{"formula": "monoclinic ordered GaTe0.5S0.5", "sg": "P2/m, monoclinic", "xc": "rev-vdW-DF2", "remark": "doubtful: the gap is so narrow that the bands may be inverted", "average electron effective mass [m₀]": 0.13}
{"formula": "stannite-type Cu2CdSiTe4", "case": "Cl(Te), 1-in-16 replacement", "xc": "r²SCAN", "net magnetic moment of the simulation cell (spin only) [Bohr magnetons]": 1, "largest on-site spin moment [Bohr magnetons]": 0.300}
{"formula": "monoclinic ordered In0.625Ga0.375Te0.125Se0.875", "sg": "Pm, monoclinic", "case": "Se(Ga)[0] (site 3 of 3), 32-atom simulation cell", "xc": "vdW-DF2", "net magnetic moment of the simulation cell (spin only) [Bohr magnetons]": 1, "largest on-site spin moment [Bohr magnetons]": 0.447}
{"formula": "RuZn3", "case": "thin film exposing the (100) face, t ≈ 7 Å, outermost Zn atoms replaced with Ag", "xc": "PBEsol", "magnetic moment per atom [μB per atom]": 0.15}
{"formula": "LaCO", "sg": "C2/m", "case": "(010) surface, 7.9 Å film", "xc": "r2SCAN+D4", "remark": "doubtful: it includes the strain energy of another functional's geometry", "surface formation energy [J/m^2]": 0.98}
{"formula": "cubic BaLa2O4", "sg": "Fd-3m, cubic", "case": "Rb(Ba), 1-in-4 replacement", "xc": "SevenNet-0 (machine-learned potential)", "energy of substitution [eV]": 3.54}
{"formula": "orthorhombic RuCo5Cu2", "sg": "Immm, orthorhombic", "xc": "r²SCAN", "volume [Å3/atom]": 11.6}
{"formula": "monoclinic ordered Cd0.6Hg0.4S0.4Te0.6", "sg": "Cm, monoclinic", "case": "(010) face, 8.8 Å thick film", "xc": "PBEsol", "surface formation energy [J/m^2]": 0.22}
{"formula": "tetragonal SrCa8Mg4", "sg": "I4/mmm, tetragonal", "xc": "r²SCAN", "formation energy from the elements [eV per atom]": -0.01}
{"formula": "NbWCo6", "sg": "P-6m2", "case": "Pd substituting for Co (site 1 of 2), 1 in 18", "xc": "r²SCAN", "electronic density of states near the Fermi level (within about 0.4 eV) [states/eV per atom]": 0.573, "DOS spin polarization near EF [%]": -17.15, "largest on-site spin moment [Bohr magnetons]": 0.801}
{"formula": "monoclinic Sc6AsP2Sb3", "sg": "C2/m, monoclinic", "case": "Vac(Sb)[0] (site 1 of 2), 36 atoms per supercell, pure elements as reference", "xc": "r²SCAN", "E_f [eV]": 2.64}
{"formula": "cubic HfIrCoAl", "sg": "F-43m, cubic", "case": "(110) face, 4.3 Å thick film", "xc": "LDA", "magnetic moment per atom [μB per atom]": 0.00}
{"formula": "orthorhombic K2HgTe2", "sg": "Ibam, orthorhombic", "case": "Se(Te), 1-in-12 replacement", "xc": "PBE0", "theoretical max. energy gap near EF [eV]": 2.652, "theoretical E_LUMO − E_HOMO [eV]": 2.652}
{"formula": "Cs2AgPbCl6", "sg": "I4/m", "case": "neutral Ag-on-Cl antisite, 40-atom cell", "xc": "r²SCAN", "average nearest-neighbor outward relaxation at the defect site [Å]": 0.921, "greatest distance moved by any host atom [Å]": 2.623}
{"formula": "rhombohedral Hf2PtNiSi2", "sg": "R3m, rhombohedral", "case": "(11-20) face, 8.3 Å thick film", "xc": "HSE12s", "electron affinity (EA) [eV]": 3.76}
{"formula": "Fe5Ni7", "sg": "Cmmm", "xc": "PET-OMat-S (machine-learned potential)", "formation energy from the elements [eV per atom]": -0.02}
{"formula": "orthorhombic KP", "sg": "P2_12_12_1, orthorhombic", "case": "(100) face, 9.0 Å thick film", "xc": "PBEsol+D3(BJ)", "electron affinity (EA) [eV]": 2.35}
{"formula": "CsK3Au2Sb2", "sg": "Pm", "xc": "HSE06", "theoretical max. energy gap near EF [eV]": 1.338, "theoretical E_LUMO − E_HOMO [eV]": 1.338}
{"formula": "ScAlO3 perovskite", "sg": "Pnma, orthorhombic", "xc": "DD-RSH-CAM", "theoretical max. energy gap near EF [eV]": 8.503, "theoretical E_LUMO − E_HOMO [eV]": 8.503}
{"formula": "two-layer pseudowollastonite (CaSiO3)", "case": "Sb(Si) (site 1 of 2), 1-in-6 replacement", "xc": "DD-r2SCANH", "theoretical max. energy gap near EF [eV]": 4.295, "theoretical E_LUMO − E_HOMO [eV]": 4.295, "net magnetic moment of the simulation cell (spin only) [Bohr magnetons]": 1, "largest on-site spin moment [Bohr magnetons]": 0.286}
{"formula": "tetragonal LaRu2GeP", "sg": "I4mm, tetragonal", "case": "Ge(Ru)[0], 25 atoms per supercell, pure elements as reference", "xc": "rev-vdW-DF2", "remark": "doubtful: it includes the strain energy of another functional's geometry", "E_f [eV]": 2.63}
{"formula": "tetragonal Nb5S4", "sg": "I4/m, tetragonal", "case": "(101) face, 6.2 Å thick film", "xc": "HSE06", "work function φ [eV]": 3.69}
{"formula": "eta-AuSn4", "sg": "Ccce", "case": "(010) surface, 11.7 Å film", "xc": "HSE06", "remark": "doubtful", "electronic density of states near the Fermi level (within about 0.2 eV) [states/eV per atom]": 0.416}
{"formula": "tetragonal MoRu2Al", "sg": "P4/mmm, tetragonal", "case": "(110) face, 8.4 Å thick film", "xc": "r²SCAN", "electronic density of states near the Fermi level (within about 0.2 eV) [states/eV per atom]": 0.740}
{"formula": "In2Al3P5", "sg": "R3m", "case": "(11-20) surface, 4.0 Å film", "xc": "HSEsol", "ionization potential [eV]": 6.29}
{"formula": "TaNb4Ge3", "sg": "I4/mcm", "xc": "BEEF-vdW", "electronic density of states near the Fermi level (within about 0.4 eV) [states/eV per atom]": 0.554}
{"formula": "orthorhombic PbSe", "sg": "Cmcm, orthorhombic", "xc": "r²SCAN", "volume [Å3/atom]": 29.8, "lab value": "PbSe (Fm-3m): volume 28.45 Å³/atom (120 K, diffraction)"}
{"formula": "monoclinic Ag2Sn3Se8", "sg": "C2/m, monoclinic", "case": "Ag(Sn)[0] (site 1 of 2), 26 atoms per supercell, pure elements as reference", "xc": "HSE06", "remark": "doubtful: it includes the strain energy of another functional's geometry", "E_f [eV]": 0.70}
{"formula": "Co", "sg": "P6/mmm", "case": "(11-20) surface, 9.7 Å film", "xc": "PBEsol", "average distance from each atom to its closest neighbor [Å]": 2.295, "z_max − z_min of the slab's atomic positions [Å]": 7.840, "minimum distance between any two atoms [Å]": 2.224}
{"formula": "LiZnCl3", "sg": "C2/m", "xc": "r2SCAN+D3(BJ)", "lattice parameter along the a axis [Å]": 12.41, "b [Å]": 3.623, "cell length c [Å]": 9.876}
{"formula": "monoclinic CsLiPbSe2", "sg": "C2/m, monoclinic", "xc": "HSE03+SOC", "theoretical lowest direct band-gap energy E_dir [eV]": 1.910, "direction-averaged hole mass mh (harmonic mean) [m₀]": 1.495}
{"formula": "Na3LaCl6", "sg": "R-3", "xc": "r²SCAN", "volume [Å3/atom]": 28.3}